According to GFN1-xTB (tight binding), ordered Ge0.25Si0.75 (R3) has a volume per atom of 22.6 Å^3/atom. According to DFT (PBEsol), BaSrHfZrO6 (Pmmm) (-0.5% uniaxial strain along [001]) has a volume per atom of 14.2 Å^3/atom. At the DFT (PBE) level, PbZn4Se5 (I4/mmm) shows a volume per atom of 21.8 Å^3/atom. According to PET-OMAD-S (machine-learned potential), In4P2AsSb (Pmm2) (+1.5% uniaxial strain along [010]) has a volume per atom of 28.4 Å^3/atom. At the DFT (PBE) level, Hf3NbO8 (P-4m2) (+0.8% biaxial strain in the (110) plane) shows a volume per atom of 11.2 Å^3/atom. As measured, Ba2PCl (R-3m) has a volume of 35.15 Å³/atom (diffraction). At the DFT (PBEsol) level, Ba2PCl (R-3m) shows a volume per atom of 33.9 Å^3/atom. At the PET-MAD-S 1.6 (machine-learned potential) level, TiTaSi2 (Pm) (at 2.5 GPa) (remark: doubtful: the cells may differ in a second way, such as a distortion that only some of them made, so their differences needn't come from the stated change) shows a volume per atom of 14.8 Å^3/atom. According to PBE+U, Tl3VF8 (Cmcm) has a volume per atom of 21.6 Å^3/atom. At the SevenNet-l3i5 (machine-learned potential) level, FeVO3 (R3c) (+1.5% biaxial strain in the (0001) plane) shows a volume per atom of 10.6 Å^3/atom. At the DFT (PBEsol) level, Ba2TiRuO6 (Fm-3m) shows a volume per atom of 12.5 Å^3/atom. At the DFT (PBEsol) level, Sc2GaN3 (P-3m1) (-1.2% biaxial strain in the (0001) plane) shows a volume per atom of 10.4 Å^3/atom. At the rigid-ion Morse (force field) level, Ba2TiSnO6 (Fm-3m) shows a volume per atom of 13.4 Å^3/atom. In experiments on YTaO4 (P2/c), the volume is 12.25 Å³/atom (diffraction). At the DFT (PBEsol) level, M-YTaO4 shows a volume per atom of 12.1 Å^3/atom. According to PET-OMat-S (machine-learned potential), Ru2FePb (Fm-3m) has a volume per atom of 15.9 Å^3/atom. At the DFT (PBE) level, ordered Ga0.75Al0.25N (P-43m) (-0.5% uniaxial strain along [111]) shows a volume per atom of 11.4 Å^3/atom. According to PET-OMat-S (machine-learned potential), Co3Ir2Si10 (R-3m) has a volume per atom of 14.0 Å^3/atom. At the SevenNet-l3i5 (machine-learned potential) level, Mg6S5Te (P3m1) shows a volume per atom of 24.8 Å^3/atom. At the DFT (PBE) level, PtCu2 (C2/m) shows a volume per atom of 13.3 Å^3/atom. At the r2SCAN meta-GGA level, Ti2TaNbAl12 (Pmmm) (-2% uniaxial strain along [100]) shows a volume per atom of 15.5 Å^3/atom. According to DFT (PBE), ordered In0.75Ga0.25Sb (P-43m) has a volume per atom of 34.9 Å^3/atom. According to DFT (PBE), W2MoSi6 (C222) (+2.4% biaxial strain in the (100) plane) has a volume per atom of 14.2 Å^3/atom. According to r2SCAN meta-GGA, HfVO4 (Pc) (-3% biaxial strain in the (001) plane) has a volume per atom of 10.2 Å^3/atom. At the SevenNet-0+D3(BJ) (machine-learned potential) level, LaNdO3 (P3m1) (-0.5% biaxial strain in the (0001) plane) shows a volume per atom of 15.7 Å^3/atom. At the MACE-MPA-0 (machine-learned potential) level, Sc5AlN6 (P2/m) (-2% uniaxial strain along [001]) shows a volume per atom of 10.9 Å^3/atom. At the DFT (PBE) level, Fe5Mn3Pt2 (R-3m) shows a volume per atom of 12.8 Å^3/atom. Experiment gives KCdCO3F (P-6m2) a volume of 14.44 Å³/atom (293 K, diffraction). At the revPBE+D3(BJ) level, KCdCO3F (P-6m2) shows a volume per atom of 14.5 Å^3/atom. At the GFN1-xTB (tight binding) level, CuPt-ordered GaP0.5As0.5 (R3m) shows a volume per atom of 23.1 Å^3/atom. In experiments on La (Fm-3m), the volume is 37.30 Å³/atom (diffraction). According to r2SCAN meta-GGA, fcc La has a volume per atom of 37.2 Å^3/atom. According to r2SCAN meta-GGA, Hf2Ti2CN3 (R3m) has a volume per atom of 10.8 Å^3/atom. At the GFN1-xTB (tight binding) level, B3InP4 (P-4m2) shows a volume per atom of 15.0 Å^3/atom. According to DFT (PBEsol), ScGaAl2N4 (P-42m) has a volume per atom of 11.6 Å^3/atom. Experimentally, CdF2 (Fm-3m) at ambient pressure has a volume of 13.03 Å³/atom (diffraction). At the r2SCAN meta-GGA level, fluorite CdF2 (at 4.5 GPa) shows a volume per atom of 12.7 Å^3/atom.